Calculated properties

Task: estimate the HSE06 result for Ba4Sr6PdPt in C2/m, monoclinic.
Answer: volume per atom 51.7 Å^3/atom

Task: estimate the PBEsol result for ScCu4Cd in F-43m, cubic ((110) in-plane biaxial strain of +1.2%) (remark: without LO-TO splitting).
Answer: ω_max(Γ) 306 cm^-1

Task: estimate the HSE06 result for ScNi4Zn in F-43m, cubic.
Answer: ΔEf -0.34 eV atom⁻¹

Task: estimate the HSE06 result for VNbWC3 in I4mm, tetragonal (uniaxial [100] strain of +1.5%).
Answer: theoretical E_gap 0.00 eV

Q: What does HSE06+D3(BJ) give for HfPt2S5Se in P3m1, trigonal?
A: The volume per atom is 18.8 Å^3/atom.

Task: estimate the PET-OMat-S (machine-learned potential) result for BaHgS2 in R-3m, rhombohedral.
Answer: ΔEf -1.14 eV atom⁻¹

Task: estimate the WC result for MnFe2Si in Fm-3m, cubic ((110) in-plane biaxial strain of -1.6%).
Answer: net spin moment 0.75 μ_B/atom
When unstrained MnFe2Si (Fm-3m) is measured, the saturation moment per atom is 0.575 μB (saturation magnetization).

Task: estimate the r2SCAN result for Sn4GeSi3 in Cm, monoclinic.
Answer: average nearest-neighbor distance around Ge (CN = 4) 2.641 angstrom and average nearest-neighbor distance around Sn (CN = 4) 2.617 angstrom